Computed values

Task: estimate the HSE06@PBE result for RbO (space group P63/mmc).
Answer: calculated energy band gap 4.1 eV

Q: What does DFT-PBE give for TaVAl6 (space group Cmmm)?
A: The mean density of states in a window of roughly ±0.4 eV centred on E_F is 0.253 states/eV per atom, the G_H is 100.2 GPa, the Hill-averaged Young's modulus is 237.6 GPa, the highest Γ-point phonon frequency of the simulation cell is 396.5 1/cm, the mixing enthalpy with respect to I4/mmm VAl3 and I4/mmm TaAl3 is 7.886 meV per atom and the Voigt-Reuss-Hill Poisson ratio ν_VRH is 0.186.

Measurements on unstrained TiB2 (P6/mmm) find a shear modulus of 263 GPa (isotropic average), a Young's modulus of 530 GPa (ceramic, 298 K, approximate, sonic velocity), a C12 of 48.98 GPa (single crystal, 300 K) and a C13 of 93 GPa (single crystal, dynamic resonance). Measurements on unstrained TiB2 (hexagonal, P6/mmm) find a C11 of 671 GPa.
Task: estimate the DFT (r2SCAN) result for TiB2 (space group P6/mmm) (on the lattice of MgB2).
Answer: mean density of states in a window of roughly ±0.2 eV centred on E_F 0.135 states/eV per atom, G_H 196.5 GPa, Hill-averaged Young's modulus 420.2 GPa, stiffness matrix element C11 528.9 GPa, stiffness matrix element C12 38.16 GPa and stiffness matrix element C13 23.28 GPa

In the lab, unstrained AuAl2 (Fm-3m) shows a volume of 18.00 Å³/atom (diffraction).
Q: What does EAM (force field) give for purple plague (AuAl2) (space group Fm-3m) (+0.8% biaxial strain in the (110) plane)?
A: The atomic volume is 19 Å³ per atom.

Q: What does DFT-PBEsol give for BaZn (space group Pm-3m)?
A: The stiffness matrix element C44 is 21.55 GPa, the Voigt-Reuss-Hill Poisson ratio ν_VRH is 0.200, the polycrystalline P-wave velocity is 3.057 km s⁻¹, the shear sound speed (polycrystalline) is 1.872 km s⁻¹ and the θ_D from elastic constants is 194.6 K.

As measured, SnS (Fm-3m) has a volume of 24.39 Å³/atom (diffraction).
Task: estimate the DFT (r2SCAN) result for rock-salt SnS.
Answer: atomic volume 25 Å³ per atom

In the lab, CuInO2 (R-3m) shows a volume of 13.60 Å³/atom (diffraction).
Task: estimate the PBE+U result for delafossite CuInO2 (space group R-3m).
Answer: atomic volume 14 Å³ per atom

Task: estimate the DFT (r2SCAN) result for Nb2Si2C3 (space group I4/mmm) (remark: without LO-TO splitting).
Answer: highest Γ-point phonon frequency 718 1/cm

Task: estimate the DFT-PBEsol result for tetragonal PdF2.
Answer: lowest Γ-point phonon frequency excluding acoustic modes (imaginary reported as negative) 24.54 1/cm

In experiments on Ga (Cmce) at ambient pressure, the highest zone-centre phonon is 246 cm⁻¹ (Raman scattering).
Task: estimate the DFT-PBEsol result for α-Ga (at 20 GPa) (remark: without LO-TO splitting).
Answer: highest Γ-point phonon frequency 322 1/cm

Task: estimate the DFT-PBE result for α-Ti (space group P63/mmc).
Answer: ab-plane ρ × λ 12.34 10⁻¹⁶ Ω m² and ρλ figure of merit for c-axis transport 9.857 10⁻¹⁶ Ω m²

Measurements on AgReO4 (I41/a) find a volume of 14.18 Å³/atom (297 K, diffraction).
Q: What does DFT-PBEsol give for scheelite-type AgReO4?
A: The atomic volume is 13 Å³ per atom.

Q: What does DFT-PBEsol give for γ-VH2 (-1% biaxial strain in the (001) plane)?
A: The mean density of states in a window of roughly ±0.2 eV centred on E_F is 0.447 states/eV per atom, the average electron speed at the Fermi level is 3.592 10⁵ m/s, the directionally averaged bare plasma frequency is 5.212 eV, the intraband plasma energy for polarisation parallel to the basal plane is 5.146 eV, the Drude plasma energy ħω_p along the c axis is 5.343 eV and the bulk resistivity × MFP, directional mean is 7.025 10⁻¹⁶ Ω m².

Q: What does PET-MAD-S 1.6 (machine-learned potential) give for MgGeN2 (space group R3m)?
A: The atomic volume is 12 Å³ per atom.

Task: estimate the PBE+D3 result for 2H-SnS2 (space group P-3m1) (-0.8% biaxial strain in the (0001) plane).
Answer: atomic volume 23 Å³ per atom

Q: What does DFT-PBEsol give for TaNbSi2 (space group P-6m2) (remark: without LO-TO splitting)?
A: The highest Γ-point phonon frequency is 460 1/cm.